First-principles data

Calculations on ZnAuTi [P-6m2] with DFT (r2SCAN) yield a ΔE_f of -0.4 eV atom⁻¹.
With r2SCAN+U, we obtain for CoCuNa2F6 [P21/c] a m*_DOS (electrons) of 5.9 m₀, a CB effective density of states at room temperature of 3.6e+20 per cm³, a CB1–CB2 separation within the CBM spin channel of 0.00 eV, an energy offset to the CBM of the other spin channel of 2.44 eV, an effective mass of holes of 2.5 m₀ and a DOS effective mass m*_DOS (holes) of 2.6 m₀.
With DFT (r2SCAN), we obtain for Hg2SrRb3F9 [P-3m1] an ab-plane effective electron mass of 0.50 m₀ and an electron effective mass m_e* along the c direction of 0.73 m₀.
Calculations on SnSe [I4/m] with r2SCAN+rVV10 shifted to the HSE06 gap yield a static refractive index n(0) of 3.11, an electronic contribution to the dielectric constant of 9.66, a n(589 nm) of 3.79, a static electronic birefringence of 0.318, a birefringence Δn at 589 nm of 0.657 and an absorption threshold for vertical transitions at α = 1 μm⁻¹ of 1.71 eV. Measurements on SnSe (Pnma) find a refractive index of 3.595 (long-wavelength limit, n infinity) and an electronic permittivity of 18 (single crystal, along b, 295 K, far-infrared reflectance).
With DFT (r2SCAN), we obtain for Zn8Y [I4/mmm] a n(Y 4d) per atom summed over filled states of 3.3, an occupied Y 4d band center relative to the Fermi level of -2.14 eV, a n(Zn 3d) per atom summed over filled states of 10 and an occupied Zn 3d band center relative to the Fermi level of -7.74 eV.
Calculations on CaZnSi2O6 [C2/c] with DFT (r2SCAN) yield a r2SCAN band gap without spin-orbit coupling of 4.80 eV.
With DFT (r2SCAN), we obtain for LaIrGeO [P4/nmm] an unscreened Drude plasma frequency ħω_p of 2.59 eV, a minimum principal-axis bare plasma energy ħω_p,min of 0.72 eV, a lowest plasmon energy ħω_pl of 0.73 eV, an above-plasmon transparency window width of 0.08 eV, a solar absorptance α_s (opaque) of 60 % and a light transmittance τ_v of a 10 nm layer of 27 %.
Calculations on GaIr2Ca2 [C2/c] with DFT (r2SCAN) yield a magnitude of e²qQ/h at the Ga site of 40.8 MHz and a highest NQR transition frequency for Ga of 21.8 MHz.
Calculations on Ba2Ce3Se8 [C2/m] with r2SCAN+rVV10 yield an average Ba Bader charge of 1.50 e, an average Ce Bader charge of 1.86 e and an average Se Bader charge of -1.07 e.
Calculations on Pd2Ni [Immm] with r2SCAN+SOC yield a magnetic anisotropy energy density of 0.34 MJ/m³, a magnetocrystalline anisotropy (MCA) of 0.086 meV per magnetic atom, a magnetocrystalline anisotropy field μ₀H_A of 1.9 T, a magnetic hardness parameter κ of 1.44, a theoretical maximum energy product of 40 kJ/m³ and a spin magnetization μ₀M of 0.45 T.
Calculations on BiAu4Ag [P6/mmm] with hybrid DFT (HSE06) yield a calculated electronic band gap of 0.0 eV.
With DFT (r2SCAN), we obtain for Ga2V6P [P-62m] (remark: metallic, and in good metals electrons carry most of the heat) a Pugh's ductility index (B/G) of 1.34, a compressional wave velocity of 5.91 km/s, a shear wave velocity of 3.61 km/s, an average sound velocity of 3.99 km/s, a T_Debye of 495 K and a minimum lattice contribution to the thermal conductivity of 1.3 W/(m·K).
Calculations on Ir5Rh5Fe2 [P-1] with DFT (r2SCAN) yield a n(Fe 3d) per atom summed over filled states of 6.5, an occupied Fe 3d band center relative to the Fermi level of -3.62 eV, a n(Rh 4d) per atom summed over filled states of 8.2, an occupied Rh 4d band center relative to the Fermi level of -3.20 eV, a n(Ir 5d) per atom summed over filled states of 7.9 and an occupied Ir 5d band center relative to the Fermi level of -3.68 eV.
With r2SCAN+U, we obtain for double perovskite IrCoLa2O6 a magnetic polarization J of 0.37 T.
Calculations on ZnAuCaBa [Amm2] with DFT (r2SCAN) yield an interband part of Im ε(ω) at a photon energy of 0.5 eV of 68, an interband part of Im ε(ω) at a photon energy of 0.75 eV of 53, an interband part of Im ε(ω) at a photon energy of 1 eV of 33, an interband part of Im ε(ω) at a photon energy of 1.25 eV of 20, an interband part of Im ε(ω) at a photon energy of 1.5 eV of 13 and an interband part of Im ε(ω) at a photon energy of 2 eV of 9.4.
Calculations on Ru3La2 [Cmce] with DFT (r2SCAN) (remark: metallic, and in good metals electrons carry most of the heat) yield a Pugh's ductility index (B/G) of 3.79, a compressional wave velocity of 3.95 km/s, a shear wave velocity of 1.75 km/s, an average sound velocity of 1.97 km/s, a T_Debye of 210 K and a minimum lattice contribution to the thermal conductivity of 0.53 W/(m·K).